Computed values

1. B2FeNi in I-4m2: SCAN calculated band gap Eg 0.00 eV
2. Co6EuSi6 in Immm: PBE+U ΔHf -0.44 eV/atom
3. Li2MnCl4 in Fmmm, +3% biaxial strain in the (001) plane: LDA max. atomic spin moment ms 4.232 μB
4. CoCl2, sheet, +4% uniaxial strain along a shortest lattice vector: r²SCAN magnetization M 1.00 μB per atom
5. TaNb3P4 in Cc, Cc order with 50% unlike pairs: PET-OMAD-S+D3(BJ) (machine-learned potential) V/N 15.0 A^3/atom
6. KO6ScTi2 in Pmm2, under 15 GPa: GGA-PBEsol longest K–neighbour distance in the first coordination sphere 3.071 Å, volumetric strain -9.979 %
7. Ga2NbNi9 in P4/mmm, (001) plane strained biaxially by -1%: GGA-PBEsol unit cell dimension a 3.540 Å, unit-cell edge length c 10.70 Å, volumetric mass density 9.418 g/cm3, ⟨dNN⟩ 2.492 Å, d_min(Nb–first shell) 2.503 Å, longest Nb–neighbour distance in the first coordination sphere 2.539 Å
8. GaN2Sc in C2/m: GGA-PBE ΔHf -0.91 eV/atom
9. As7Ga8P in Cm: MACE-MPA-0 (machine-learned potential) V/N 23.3 A^3/atom
10. HfMoS4 in Cm: r2SCAN+D3(BJ) electronic density of states near the Fermi level (within about 0.2 eV) 0.480 states/eV per atom
11. GeSnSTe in P4/mmm: MACE-MPA-0 (machine-learned potential) V/N 26.4 A^3/atom
12. α-quartz BeF2, (0001) plane strained biaxially by +0.75%: GGA-PBEsol E_strain -0.206 meV atom⁻¹, mean biaxial stress (tension positive) 0.339 GPa
13. O7RuSr3Zr in I4mm, under 4 GPa: r²SCAN electronic density of states near the Fermi level (within about 0.4 eV) 0.169 states/eV per atom, spin polarisation near the Fermi level -85.68 %, max. atomic spin moment ms 1.138 μB
14. MoSe2, nanosheet, constrained to the MoS2 lattice: HSE06@PBE calculated band gap Eg 1.82 eV
15. beta-CrO4P in Cmcm, (001) plane strained biaxially by -1.5%: GGA-PBEsol (remark: not the ground state) magnetization M 0.50 μB per atom
16. CPbY3 in Pm-3m, constrained to the La3PbC lattice: GGA-PBE orientationally averaged unscreened plasma frequency 2.883 eV, direction-averaged ρλ 23.18 10⁻¹⁶ Ω m², Poisson's ratio (Voigt–Reuss–Hill average) 0.101, longitudinal acoustic velocity (polycrystalline average) 3.643 km s⁻¹, transverse sound velocity vt of the polycrystalline aggregate 2.427 km s⁻¹, Debye temperature ΘD from the average sound velocity 257.7 K
17. Ge2HfMgO5 in P3m1: rev-vdW-DF2 (remark: doubtful) CBM effective mass 0.72 mₑ
18. rock-salt InSb, +1% [111] uniaxial strain, lateral dimensions fixed: PET-MAD-S 1.6 (machine-learned potential) E_strain 0.584 meV atom⁻¹, axial stress under uniaxial loading (tensile positive) 0.689 GPa
19. NdO4Ta in P2/c: GGA-PBEsol max. atomic spin moment ms 2.811 μB
20. cubic NZr, (001) plane strained biaxially by +1%: PET-OMAD-S (machine-learned potential) lowest optical-branch frequency at the BZ center (negative for an imaginary mode) 470.7 1/cm
21. SSe7Zr4, nanosheet: HSE06@PBE electron affinity χ 4.72 eV
22. Fe2Ni8PdPt in P2/m, (001) plane strained biaxially by +3%: GGA-PBE longest Ni–neighbour distance in the first coordination sphere 2.779 Å, out-of-plane strain normal to (001) -2.116 %
23. As2Zn3 in Pn-3m: r²SCAN volumetric mass density 5.720 g/cm3, ⟨dNN⟩ 2.536 Å, unit cell dimension a 5.857 Å, As-site bond length averaged over the 6 nearest neighbours 2.536 Å [experiment: a = 5.81 Å (diffraction); As2Zn3 (phase not stated): density = 5.528 g/cm³ (298 K)]
24. Ta4WN5 in P-6m2: PET-OMat-S (machine-learned potential) V/N 10.9 A^3/atom